DFT results

We ran PBE on orthorhombic CsTlBrF2 (Imm2) and found that its lowest optical phonon at the zone centre (negative if imaginary) is -30.46 cm⁻¹.
When rock-salt YN (Fm-3m) (+1.6% uniaxial strain along [110]) is calculated with PBE, the volume is 15 Å³ per atom. Experiment gives unstrained YN (Fm-3m) a volume of 14.65 Å³/atom (diffraction).
We ran SevenNet-0 (machine-learned potential) on rock-salt InN (Fm-3m) (on the lattice of HfN) (remark: without LO-TO splitting) and found that its highest zone-center phonon is 375 cm⁻¹. In experiments on InN (F-43m), the highest zone-centre phonon is 457 cm⁻¹ (film, Raman scattering).
We ran PET-OMat-S (machine-learned potential) on cubic ReO3 ((110) plane strained biaxially by +1%) (remark: without LO-TO splitting) and found that its highest zone-center phonon is 680 cm⁻¹.
We ran RPBE on orthorhombic ScNbH2 (Pmmm) (remark: doubtful: it includes the strain energy of another functional's geometry) and found that its formation energy is -0.2 eV per atom.
We ran PBEsol on cubic KRbMn2F6 (Fm-3m) ((001) plane strained biaxially by +2.25%) and found that its magnetic moment is 0.0 μB per atom.
We ran LDA on GeSi3C4 (Pmm2) (at 4 GPa) and found that its volume is 11 Å³ per atom.
We ran PBE0@PBE on wurtzite CdSe (P63mc) and found that its calculated smallest direct gap is 2.181 eV. Measurements on it find a band gap of 1.7 eV (hexagonal).
We ran r2SCAN on tetragonal Ca2TiSnO6 (P4/mmm) (cell parameters taken from Pb2TiSnO6) and found that its calculated band gap is 2.0 eV.
When cubic perovskite BaTiO3 is calculated with PET-MAD-S 1.6+D3(BJ) (machine-learned potential), the shear modulus (Hill average) is 117.5 GPa, the Young's modulus (Hill average) is 287.2 GPa, the elastic constant C11 is 310.2 GPa, the elastic constant C12 is 103.4 GPa and the elastic constant C44 is 128.0 GPa. Measurements on it find a Young's modulus of 120 GPa (cubic, ceramic, above Tc), a C11 of 214 GPa (cubic), a C12 of 140 GPa (cubic) and a C44 of 119 GPa (cubic). Measurements on BaTiO3 (P4mm) find a shear modulus of 38 GPa (ceramic, 298 K, about 99% dense, ultrasonic).
When orthorhombic BaSnZr2O6 (Pmm2) is calculated with PBEsol, the electron effective mass is 0.79 electron masses.
We ran r2SCAN on B2 MgAu and found that its volume is 17 Å³ per atom. Experiment gives MgAu (Pm-3m) a volume of 17.31 Å³/atom (diffraction).
We ran LDA on orthorhombic SnGeSe2 (Pmc21) and found that its lowest optical phonon at the zone centre (negative if imaginary) is 34.66 cm⁻¹.
We ran PBE+D3(BJ) on monoclinic NiIrCl6 (C2) (-3% strain applied along the [100] axis) and found that its calculated band gap is 0.0 eV.
When α-cristobalite SiO2 (P41212) is calculated with PBEsol, the energy relative to the P3221 structure is -1.52 meV/atom.
When cubic Sc3LuN (Pm-3m) is calculated with r2SCAN, the density of states within about 0.2 eV of the Fermi level is 1.620 states/eV per atom.
We ran PBEsol on Ca2ZnO2Cl2 (I4/mmm) (at 15 GPa) (remark: without LO-TO splitting) and found that its highest zone-center phonon is 724 cm⁻¹.
When C (R-3) is calculated with SCC-DFTB (tight binding), the energy relative to the P63/mmc structure is 908.6 meV/atom.
When PbCa3O4 (C2/m) is calculated with MACE-MPA-0 (machine-learned potential) (remark: without LO-TO splitting), the highest zone-center phonon is 433 cm⁻¹.
We ran r2SCAN on YScInN3 (Imm2) and found that its electron effective mass is 0.42 electron masses.
When tetragonal Ge3C (P-4m2) ((110) plane strained biaxially by +1.2%) is calculated with GFN1-xTB (tight binding), the volume is 18 Å³ per atom.
When vacancy-ordered double perovskite Cs2PtI6 ((001) plane strained biaxially by +1.2%) is calculated with WC, the calculated smallest direct gap is 0.531 eV. Experiment gives unstrained Cs2PtI6 (Fm-3m) a band gap of 1.3 eV (powder, experimental gap).
When cubic ErEu4Rh6Al18 (F-43m) is calculated with PBE+U, the volume is 20 Å³ per atom.
We ran PET-OMat-S (machine-learned potential) on Co3Pd2Ni2 (R3m) (-0.8% biaxial strain in the (0001) plane) and found that its volume is 12 Å³ per atom.